DFT results

SbSeCl (P321)
functional: r²SCAN+D4
bulk modulus: 12 GPa

Nb₃Fe₃Al₂ (R-3m)
functional: DFT (r2SCAN)
bulk modulus: 161 GPa

Ti₂TaO₂N (C2/m)
functional: DFT (r2SCAN)
bulk modulus: 231 GPa

LaVO4 (P21/c)
functional: DFT (r2SCAN)
bulk modulus: 105 GPa
observed: bulk modulus = 106 GPa (equation of state)

Zr₂W₃Re (R-3m)
functional: DFT (r2SCAN)
bulk modulus: 235 GPa

RbHf₅N₆ (P6₃/mmc)
functional: DFT (r2SCAN)
bulk modulus: 189 GPa

samarium oxide bromide (SmOBr) (P4/nmm)
functional: DFT (r2SCAN)
bulk modulus: 31 GPa

CuAlSi₂P₄ (Pmn2₁)
functional: DFT (r2SCAN)
bulk modulus: 102 GPa

Mg₃PN (Pnma)
functional: DFT (r2SCAN)
bulk modulus: 96 GPa

NaSc₆RuI₁₂ (R-3)
functional: r²SCAN+rVV10
bulk modulus: 21 GPa

CaPd₆Bi (P-6m2)
functional: DFT (r2SCAN)
bulk modulus: 122 GPa

D03 Fe3Co (Fm-3m)
functional: DFT (r2SCAN)
bulk modulus: 203 GPa